orthorhombic Co4VTiTa6 in Amm2 | PET-OMat-S (machine-learned potential) | bulk modulus: 204 GPa
Mn5Ga in Cmmm | N12 | net moment: 0.6 μB/atom
tetragonal W2PbBaO8 in I-4m2 | DFT-PBEsol | energy of formation: -2.3 eV/atom
Mo3WO12 in Cm, +2.4% biaxial strain in the (001) plane | r2SCAN+SOC | theoretical smallest direct gap: 1.963 eV
monoclinic Mg4Te3S in Cm | hybrid DFT (HSE06) | theoretical band gap: 2.7 eV
tetragonal W3Nb in P4/mmm | DFT-PBEsol (remark: without LO-TO splitting) | top optical phonon: 263 cm-1
tetragonal YOBr in P4/nmm, with the lattice vectors of LaOBr | DFT (r2SCAN) | lowest optical phonon at the zone centre (negative if imaginary): 27.55 cm⁻¹ | mean electronic relative permittivity: 3.976 | long-wavelength refractive index (mean over directions): 1.994 | birefringence (extraordinary less ordinary index): -0.135
hexagonal Zr4AsN2S in P-6m2 | revTPSS | volume: 15 Å³/atom
GaSb-I, +2.25% shear, axes [110] and [001] | DFT (r2SCAN) | energy relative to the unstrained cell: 1.979 meV/atom | shear stress: 0.978 GPa
MnP-type ZrTe in Pnma | DFT (r2SCAN) | density of states within about 0.4 eV of the Fermi level: 0.442 states/eV per atom
tetragonal LiAuSrSi2 in I-4m2 | PET-OMAD-S (machine-learned potential) | bulk modulus: 69 GPa
tetragonal CrMgCa2O6 in I4/m | PET-MAD-S 1.6 (machine-learned potential) (remark: without LO-TO splitting) | top optical phonon: 780 cm-1
monoclinic ZrHf2S6 in Cm | hybrid DFT (HSE06) | volume: 23 Å³/atom
monoclinic Mo5Ta in P2/m | WC | density of states within about 0.2 eV of the Fermi level: 0.503 states/eV per atom
hexagonal V4C2SSe in P-6m2 | hybrid DFT (HSE06) | energy of formation: -0.8 eV/atom
MgZn3S2Se2 in R3m | DFT (r2SCAN) | lowest optical phonon at the zone centre (negative if imaginary): 46.04 cm⁻¹ | mean electronic relative permittivity: 5.367 | long-wavelength refractive index (mean over directions): 2.317 | birefringence (extraordinary less ordinary index): -0.013
monoclinic Cd3BeTe3S in Cm | MS1 | hole mass (harmonic mean over directions): 0.261 m_e
hexagonal MgBaOPo in P6_3mc, +2% (0001) biaxial strain | DFT (r2SCAN) | energy relative to the unstrained cell: 5.942 meV/atom | mean in-plane stress, positive in tension: 1.629 GPa
tetragonal ZrS in P4/nmm | DFT (r2SCAN) | lattice constant a: 3.600 Å | lattice constant c: 5.555 Å | density: 5.687 g/cm³ | mean distance to the nearest neighbour: 2.622 Å | shortest distance from Zr to its first shell of neighbours: 2.622 Å | longest distance from Zr to its first shell of neighbours: 2.866 Å; vs expt.: a = 3.55, c = 6.31 Å (diffraction)
tetragonal AlGa2N3 in I-4m2 | mBEEF | volume: 11 Å³/atom
trigonal PtNbS3Se in P3m1 | rVV10 | density of states within about 0.2 eV of the Fermi level: 0.759 states/eV per atom
rhombohedral W3Ti2 in R-3m, +3% (0001) biaxial strain | EAM (force field) | lowest optical phonon at the zone centre (negative if imaginary): 128.5 cm⁻¹
monoclinic Pb4Sr2Te5S in C2/m | optB88-vdW | energy of formation: -1.0 eV/atom
monoclinic VCa5O6 in C2/m, -2% [010] uniaxial strain | r2SCANh (remark: not the ground state) | net moment: 0.2 μB/atom